Calculated properties

Compound  Space group  System  Method  Result  experiment
SnS (stannous sulfide)  Pmn2_1, #31  -  r2SCAN+rVV10  volume per atom 26.6 A^3/atom  SnS (Pnma): volume = 24.31 Å³/atom (diffraction)
TaBr2F2  Cmmm, #65  -  r2SCAN meta-GGA  minimum principal-axis plasma energy ħω_p,min 0.02 eV; α_sol (flat surface) 74 %; localised surface plasmon Q factor (−ε1/ε2) for 633 nm light 0.00; reflectivity at 633 nm 23 %; visible light transmittance of a film 10 nm thick 96 %  -
La4PoO4Se  P4/mmm, #123  -  r2SCAN+rVV10  mass per unit volume 6.97 g cm⁻³; ΔE vs. competing phases 7 meV per atom; cohesive energy (E_coh) 6.67 eV/atom  -
Mg2PI  R-3m, #166  -  r2SCAN+rVV10, averaged at 300 K  average hole effective mass 0.869 m0  -
LaCo3O6  C2/m  temperature: 300, mass of: La, mass: 21.0  Boltzmann equation in r2SCAN+U, with La's mass set to 21  fraction of κL due to wave-like tunneling at 300 K from the r2SCAN+U Boltzmann transport equation with one element's atomic mass altered 1 %; four-phonon scattering fraction for heat-carrying phonons at 300 K (BTE, r2SCAN+U, one element's mass changed) 2 %; phonon MFP at 50% κL accumulation at 300 K from the r2SCAN+U BTE with the atomic mass of one element modified 64.1 nm  -
PbLaCa  I4/mmm, #139  -  GGA-PBEsol  mass per unit volume 6.53 g cm⁻³; density of states at the Fermi level 0.38 per eV per atom  -
La3Li4Na  P4/mmm, #123  -  r2SCAN meta-GGA  net magnetic moment μ 0.00 Bohr magnetons per atom  -
Na4TiSe4  Pnma  -  an independent-particle absorption spectrum (r2SCAN+rVV10, shifted to HSE06's gap)  birefringence Δn at 589 nm 0.054; refractive index at 589 nm 2.36; computed optical absorption edge minus bandgap 0.06 eV  -
Pt3TiSc2  P-3m1, #164  -  GGA-PBEsol  volume per atom 16.8 A^3/atom  -
SrP  Immm, #71  -  r2SCAN meta-GGA  mass per unit volume 3.27 g cm⁻³; ΔE vs. competing phases 64 meV per atom; cohesive energy (E_coh) 3.78 eV/atom  -
Ti2CCl2 MXene  -  -  r2SCAN+rVV10, for the best-conducting or the mean polarisation  lowest plasmon energy for the most conductive or the average polarisation 5.70 eV  -
ThSbTe  P4/nmm, #129  -  GGA-PBEsol  resistivity ρ at 300 K 21.3 μΩ-cm  -
Li2ZrF6 (dilithium hexafluorozirconate)  P-31m, #162  -  HSE06 hybrid DFT  ε∞ 2.17; lowest zone-center optical phonon frequency 167 cm-1; highest phonon frequency at Γ with the non-analytical term correction 627 cm-1  -
Li3YBi2Se2S4  C2/m  -  r2SCAN+D4  computed energy band gap 2.19 eV  -
NaP (sodium monophosphide)  P2_12_12_1, #19  -  r2SCAN meta-GGA  mh* along the heaviest direction 1.69 m0; VB1–VB2 splitting at the VBM 0.62 eV; smallest splitting between the lowest and next conduction bands near the conduction band minimum 0.36 eV; minimum VB1–VB2 splitting over states near the VBM 0.38 eV; mean effective mass m* of the heavier charge carrier 0.87 m0  -
RuY3  Pnma, #62  -  GGA-PBEsol  mean linear thermal expansion coefficient at 300 K (full QHA, PBEsol) 9.9 ppm/K; magnitude ratio of negative to positive mode contributions to the CTE at 300 K (PBEsol) 0.0 %  -